When orthorhombic W3TiB4 (space group #25) is calculated with r2SCAN, the ΔE_f is -0.60 eV atom⁻¹.
We ran r2SCAN on monoclinic trimolybdenum phosphide (space group #12) and found that its atomic volume is 14.6 A^3/atom. Measurements on Mo3P (I-42m) find a volume of 14.46 Å³/atom (173 K, diffraction).
We ran band alignment in G0W0 (on r2SCAN's bands) on a (010) slab of orthorhombic MoGa2O6 (space group #60) and found that its ionization energy (G0W0) is 7.39 eV and its EA (G0W0, most stable surface) is 4.12 eV.
When orthorhombic anhydrous magnesium sulfate (space group #63) is calculated with r2SCAN+rVV10, the shear modulus is 58 GPa and the elastic modulus is 141 GPa.